Calculated properties

compound  space group  case  experiment  functional  remark  result
Ni2CoIn3  Cmmm  -  -  HSE06  doubtful: it includes the strain energy of another functional's geometry  ΔE_f 0.0 eV per atom
InGa3PBi3  Pmm2  constrained to the InGa3PSb3 lattice  -  LDA  -  near-Fermi-level density of states (DOS, window half-width ≈ 0.2 eV) 0.120 states/eV per atom
InGa3AlAs5  R3m  -  -  SevenNet-l3i5 (machine-learned potential)  -  atomic volume 25 Å³ per atom
TiPt3  I4/mmm  -  TiPt3 (P-3m1): volume = 14.61 Å³/atom (diffraction)  PBEsol  -  atomic volume 15 Å³ per atom
Cs2ZnF4  I4/mmm  -  -  PET-MAD-S 1.6 (machine-learned potential)  -  compression modulus 36 GPa
K2HgTe2  I4/mmm  -  -  PBEsol  -  ΔE_f -0.7 eV per atom
Mg2Pb2SnS5  R3m  under uniaxial strain of -2.4% in the [0001] direction  -  r2SCAN  -  strain energy 3.243 meV per atom; uniaxial stress σ (positive in tension) -1.875 GPa
Au2AgPd2Sn  P-4m2  -  -  r2SCAN  -  ΔE_f 0.0 eV per atom
titanium diselenide  R3m  -  -  PBEsol+DMFT  -  largest paramagnetic-state d-shell local moment at long times 0.095 μ_B; highest instantaneous on-site magnetic moment of the d electrons 1.471 μ_B; QP mass enhancement 1.096
Cd2MgSeTe2  C2  -  -  LAK  doubtful: it includes the strain energy of another functional's geometry  ΔE_f -0.6 eV per atom
YAu5  P6/mmm  -  -  PBEsol  -  ρλ perpendicular to the c-axis 23.15 10⁻¹⁶ Ω m²; (ρλ)_c 8.748 10⁻¹⁶ Ω m²; Hill-averaged Poisson ratio 0.377; speed of sound (longitudinal, polycrystalline) 3.564 km s⁻¹; polycrystalline shear wave velocity 1.582 km s⁻¹; Debye temperature from elastic wave velocities 196.5 K
Mg3Zn3S4Te2  P3m1  -  -  HSE06  -  calculated electronic band gap 1.1 eV
Fe4Al3  I4/mmm  -  -  r2SCAN  -  near-Fermi-level density of states (DOS, window half-width ≈ 0.2 eV) 0.454 states/eV per atom; spin polarization ratio near the Fermi energy -22.05 %; maximum local spin moment 2.653 μ_B
BeMg4S4Te  R3m  -  -  PET-OMAD-S (machine-learned potential)  -  compression modulus 53 GPa
zinc titanium nitride  I-42d  +1.5% biaxial strain parallel to (001)  -  r2SCAN  -  atomic volume 12 Å³ per atom
MgCd2PbSSe3  Pm  -  -  PBEsol  -  atomic volume 28 Å³ per atom